HSE06 predicts that BaPt₂Zn₂ (I4/mmm, no. 139) (remark: doubtful: it includes the strain energy of another functional's geometry) has an enthalpy of formation of -0.71 eV atom⁻¹.
HSE06+BSE predicts that tin dioxide (SnO₂) (P6₃/mmc, no. 194) has an E_B of the lowest-lying direct exciton of 1.065 eV. When SnO2 (P42/mnm) is measured, the exciton binding is 0.03 eV (from the exciton spectra).